{"formula": "cubic Ca2AlSbO6", "sg": "Fm-3m, No. 225", "xc": "PBEsol", "density ρ [g/cm³]": 4.805, "average nearest-neighbour interatomic distance [angstrom]": 2.050, "unit cell dimension a [angstrom]": 7.658, "average distance from the Ca site to its 12 nearest neighbors [angstrom]": 2.708}
{"formula": "CuInSn6", "sg": "R-3", "case": "-2.4% uniaxial strain along [1-100]", "xc": "PBEsol", "remark": "doubtful", "density of states within about 0.2 eV of the Fermi energy [states/eV per atom]": 0.483, "strain energy Es [meV per atom]": 1.359}
{"formula": "cubic TiCo4Pt", "sg": "F-43m, No. 216", "xc": "MACE-MPA-0 (machine-learned potential)", "mean atomic volume [A^3/atom]": 12}
{"formula": "A15 Zr3Au", "sg": "Pm-3n", "case": "-1.5% biaxial strain in the (111) plane", "xc": "r2SCAN", "unit cell dimension a [angstrom]": 5.486, "density ρ [g/cm³]": 9.473, "average nearest-neighbour interatomic distance [angstrom]": 2.816, "shortest bond length from Au to its first coordination sphere [angstrom]": 3.033, "largest Au–ligand distance in the first coordination shell [angstrom]": 3.100, "(111) out-of-plane strain [%]": 1.648, "lab value": "unstrained Zr3Au (Pm-3n): a = 5.486 Å (diffraction)"}
{"formula": "trigonal ReCl6", "sg": "P-31m, No. 162", "case": "(0001) in-plane biaxial strain of -1%", "xc": "r²SCAN+rVV10", "mean atomic volume [A^3/atom]": 23}
{"formula": "trigonal Mn5W4", "sg": "P-3m1, No. 164", "xc": "PET-OMat-S (machine-learned potential)", "bulk modulus B0 [GPa]": 210}
{"formula": "ZnSnF6", "sg": "R-3", "xc": "PET-MAD-S 1.6 (machine-learned potential)", "mean atomic volume [A^3/atom]": 13, "lab value": "volume = 13.55 Å³/atom (diffraction)"}
{"formula": "rhombohedral Ti5C3P2", "sg": "R-3m, No. 166", "xc": "SOGGA", "mean atomic volume [A^3/atom]": 12}
{"formula": "orthorhombic Si2CN4", "sg": "Aea2, No. 41", "case": "[010] axis strained uniaxially by +1%", "xc": "r²SCAN+rVV10", "remark": "doubtful", "hole eff. mass (directional harmonic avg.) [m0]": 2.316}
{"formula": "monoclinic Cu3AsCl3", "sg": "Pm, No. 6", "xc": "PET-OMAD-S (machine-learned potential)", "ΔEf [eV per atom]": -0.3}
{"formula": "orthorhombic MnB4", "sg": "Pnnm, No. 58", "xc": "PBEsol", "density of states within about 0.2 eV of the Fermi energy [states/eV per atom]": 0.186, "spin polarisation near the Fermi level [%]": -17.57, "largest atomic spin magnetic moment [Bohr magnetons]": 0.550}
{"formula": "Ge2Se3", "sg": "R-3", "xc": "rev-vdW-DF2", "ΔEf [eV per atom]": -0.1}
{"formula": "Mg3BN3", "sg": "P4/mmm", "case": "-1% biaxial strain in the (001) plane", "xc": "mBJ", "onset energy of strong light absorption (abs. coeff. 10/μm) [eV]": 4.423, "reflectance R at λ = 589 nm [%]": 12.09, "n(589 nm)": 2.064, "Im(ñ) at 589 nm": 0.048, "n(193 nm)": 2.275, "Im(ñ) at 193 nm": 0.462}
{"formula": "Cu4Al", "sg": "I4/m", "xc": "r2SCAN", "density of states within about 0.2 eV of the Fermi energy [states/eV per atom]": 0.280}
{"formula": "hexagonal ZrPtAl", "sg": "P-62m, No. 189", "case": "[1-100] axis strained uniaxially by -3%", "xc": "HSE06", "remark": "doubtful: the average over energy may be far from the value at the Fermi level itself, and can even change the other way", "density of states within about 0.2 eV of the Fermi energy [states/eV per atom]": 0.520}
{"formula": "tetragonal P2S2Te", "sg": "I4/mmm, No. 139", "xc": "r²SCAN-L", "ΔEf [eV per atom]": 0.5}
{"formula": "hexagonal Xe", "sg": "P63/mmc, No. 194", "case": "at 6 GPa", "xc": "r²SCAN+D3(BJ)", "remark": "doubtful", "electron effective mass [m0]": 0.50}
{"formula": "tetragonal YbMn2Ge2", "sg": "I4/mmm, No. 139", "xc": "PBEsol", "remark": "not the ground state; doubtful", "density of states within about 0.2 eV of the Fermi energy [states/eV per atom]": 0.615}
{"formula": "monoclinic MgGaF5", "sg": "C2/c, No. 15", "case": "(100) in-plane biaxial strain of -3.6%", "xc": "PBEsol", "electron effective mass [m0]": 0.56}
{"formula": "GeSi3C3Sn", "sg": "P3m1", "xc": "GFN1-xTB (tight binding)", "mean atomic volume [A^3/atom]": 14}
{"formula": "orthorhombic MoFe2Ge", "sg": "Ama2, No. 40", "xc": "PET-OMat-S (machine-learned potential)", "bulk modulus B0 [GPa]": 151}
{"formula": "monoclinic MgZnHg4S6", "sg": "Cm, No. 8", "xc": "PET-OMat-S+D3(BJ) (machine-learned potential)", "lowest optical phonon frequency at Γ (imaginary shown as negative) [cm⁻¹]": 25.14}
{"formula": "rhombohedral Sr2TaZrO6", "sg": "R-3, No. 148", "xc": "PBEsol", "density of states within about 0.2 eV of the Fermi energy [states/eV per atom]": 0.209}
{"formula": "Rb3ReO4", "sg": "Imm2", "case": "-1.2% uniaxial strain along [001]", "xc": "AM05", "theoretical E_gap [eV]": 1.7}